{"compound": "L12 Pt3Lu", "space_group": "Pm-3m", "method": "r2SCAN+D3", "cell length a [angstrom]": 4.031, "lab value": "a = 4.027 Å (diffraction)"}
{"compound": "CsBiGeS4", "space_group": "P21/c", "method": "vdW-DF-cx", "cell length a [angstrom]": 6.516, "b-axis lattice constant [angstrom]": 6.794, "unit-cell edge length c [angstrom]": 18.922, "lattice angle β [degrees]": 111.42}
{"compound": "BiTeCl", "space_group": "P63mc", "method": "MS2", "cell length a [angstrom]": 4.239, "unit-cell edge length c [angstrom]": 13.251, "lab value": "a = 4.241 Å"}
{"compound": "monoclinic CaB4O7", "space_group": "P2_1/c", "method": "SCAN", "cell length a [angstrom]": 7.790, "b-axis lattice constant [angstrom]": 9.855, "unit-cell edge length c [angstrom]": 14.336, "lattice angle β [degrees]": 121.48}
{"compound": "B20 ReSi", "method": "r2SCAN+D3", "cell length a [angstrom]": 4.749, "lab value": "a = 4.775 Å (powder)"}
{"compound": "tetragonal Mo5Si3", "space_group": "I4/mcm", "method": "vdW-DF2", "cell length a [angstrom]": 9.852, "unit-cell edge length c [angstrom]": 5.028, "lab value": "a = 9.648, c = 4.908 Å (powder XRD)"}
{"compound": "α-MgH2", "space_group": "P4_2/mnm", "method": "RPBE", "cell length a [angstrom]": 4.574, "unit-cell edge length c [angstrom]": 3.038, "lab value": "a = 4.518, c = 3.021 Å (rutile, powder, synchrotron XRD)"}
{"compound": "cubic Ag", "space_group": "Fm-3m", "method": "HSEsol", "cell length a [angstrom]": 4.070, "lab value": "a = 4.086 Å (99.999% purity)"}
{"compound": "cubic Na", "space_group": "Im-3m", "method": "AM05", "cell length a [angstrom]": 4.211, "lab value": "a = 4.29 Å (cubic)"}
{"compound": "trigonal Al3Pt2", "space_group": "P-3m1", "method": "OFR2", "cell length a [angstrom]": 4.197, "unit-cell edge length c [angstrom]": 5.187, "lab value": "a = 4.208, c = 5.172 Å (Ni2Al3 type)"}
{"compound": "tetragonal Au2Ti", "space_group": "I4/mmm", "method": "HSE06", "cell length a [angstrom]": 3.427, "unit-cell edge length c [angstrom]": 8.662, "lab value": "a = 3.419, c = 8.514 Å (C11b)"}
{"compound": "La3CuO2S3", "space_group": "Pnma", "method": "HSE06", "cell length a [angstrom]": 14.043, "b-axis lattice constant [angstrom]": 3.934, "unit-cell edge length c [angstrom]": 12.549, "lab value": "a = 14.032, b = 3.934, c = 12.521 Å (diffraction, on the paper's own axes)"}
{"compound": "trigonal MnBr2", "space_group": "P-3m1", "method": "vdW-DF2", "cell length a [angstrom]": 3.981, "unit-cell edge length c [angstrom]": 6.374, "lab value": "a = 3.868 Å (CdI2 type)"}
{"compound": "EuSe2", "space_group": "I4/mcm", "method": "LDA", "cell length a [angstrom]": 6.177, "unit-cell edge length c [angstrom]": 7.392, "lab value": "a = 6.396, c = 7.859 Å (tetragonal, single crystal, 273 K, single-crystal X-ray diffraction)"}
{"compound": "1T-ZrS2", "method": "optB88-vdW", "cell length a [angstrom]": 3.678, "unit-cell edge length c [angstrom]": 5.863, "lab value": "a = 3.69, c = 5.86 Å (CdI2 type (C6))"}
{"compound": "AlB2-type NbB2", "method": "PBE+D3", "cell length a [angstrom]": 3.083, "unit-cell edge length c [angstrom]": 3.291, "lab value": "a = 3.102 Å"}